Computed values

Compound	Symmetry	Case	Theory	Result	expt.
Sn2PbS2Se	No. 36	-	DFT-HSE06	calculated direct band gap 1.164 eV	-
AlPbO3	P-31m	-	DFT-HSE06	calculated direct band gap 1.438 eV	-
BiSrCsBr6	No. 149	-	DFT-HSE06	calculated direct band gap 4.527 eV	-
InGa6P7	I-4m2	-	GW (G0W0@r2SCAN)	calculated direct band gap 1.988 eV	-
In5P3As2	No. 5	-	DFT-HSE06	calculated direct band gap 0.960 eV	In5P3As2 (alloy, F-43m): band gap = 0.93 eV (film, 4 K, photoluminescence)
ZrOTe	No. 129	-	DFT-HSE06	calculated direct band gap 1.641 eV	-
C2I4S2	No. 14	-	GW (G0W0@PBEsol)	calculated direct band gap 2.466 eV	-
PbBrI	No. 12	-	r2SCAN+rVV10+SOC	calculated direct band gap 2.062 eV	-
zinc metatitanate	No. 36	uniaxial [010] strain of +1.5%	optB86b-vdW	calculated direct band gap 2.415 eV	unstrained ZnTiO3 (R-3): band gap = 3.1 eV
InZn2PN4	No. 82	-	DFT-r2SCAN	calculated direct band gap 2.305 eV	-
HgLi2Cl4	No. 121	under 0.5 GPa	HLE17	calculated direct band gap 3.816 eV	-
SnCdCu2Te4	No. 121	uniaxial [001] strain of +1.6%	revPBE0	calculated direct band gap 1.347 eV; strain energy E_s 0.866 meV atom⁻¹; stress along the uniaxial loading direction (positive for tension) 0.566 GPa	-
In6P2As3Sb	No. 115	-	DFT-HSE06	calculated direct band gap 0.425 eV; direction-averaged hole mass m_h (harmonic mean) 0.088 m_e	-
R-niobia	-	uniaxial [010] strain of +2%	GW (G0W0@r2SCAN)	calculated direct band gap 4.464 eV	unstrained Nb2O5 (orthorhombic, Pbam): band gap = 3.5 eV
Ca3Sr3As4P2	P-62m	on the lattice of Ba3Sr3As4P2	HISS	calculated direct band gap 1.507 eV	-
GaIrTiMg	No. 216	-	mTASK	calculated direct band gap 1.673 eV	-
Cs2AuBr	P4/mmm	-	DFT (LDA)	calculated direct band gap 2.793 eV	-
Ag3RbTe2	No. 164	+0.8% (0001) biaxial strain	RS-DDH	calculated direct band gap 3.192 eV	-
magnesium silicon arsenide	No. 33	-	DFT (LDA)	calculated direct band gap 1.526 eV	MgSiAs2 (I-42d): band gap = 1.83 eV
SnSi7	No. 115	+0.5% (001) biaxial strain	HSE12s	calculated direct band gap 0.839 eV	-
rubidium cadmium trichloride	No. 194	+0.75% (10-10) biaxial strain	r2SCAN+D3(BJ)-ATM+SOC	calculated direct band gap 4.200 eV	-
LaMgNS	No. 123	-	DFT-HSE06	calculated direct band gap 1.202 eV	-
CaSrTe2	No. 123	-	r2SCAN0	calculated direct band gap 3.337 eV	-
B3P2Sb	No. 44	-	GAM	calculated direct band gap 1.004 eV	-
MgCdSTe	No. 25	-2.25% (100) biaxial strain	DFT-r2SCAN	calculated direct band gap 1.354 eV	-
Sn2Zn2S3Se	No. 8	-	HISS	calculated direct band gap 2.556 eV	-
BiScS2	No. 1	-	DFT-HSE06	calculated direct band gap 1.353 eV; direction-averaged hole mass m_h (harmonic mean) 0.222 m_e	-
GaIn3Te2SeS	No. 8	sheared by +6.75% between the [001] and [010] axes	r2SCAN+D3(BJ)	calculated direct band gap 0.851 eV	-
RaIn2Br6	R3	-	HSE06+D3(BJ)	calculated direct band gap 3.486 eV; shear modulus (VRH average) 2.94 GPa; Young's modulus (Voigt–Reuss–Hill average) 7.96 GPa; single-crystal elastic constant C11 14.17 GPa; single-crystal elastic constant C12 6.44 GPa; single-crystal elastic constant C13 5.13 GPa	-
InScN2	No. 12	-	LAK	calculated direct band gap 2.078 eV	-
RhLiF4	No. 65	uniaxial [010] strain of +1.2%	DFT-PBEsol	calculated direct band gap 1.349 eV	-
AlScN2	No. 166	under 12 GPa	DFT-HSE06	calculated direct band gap 3.802 eV	-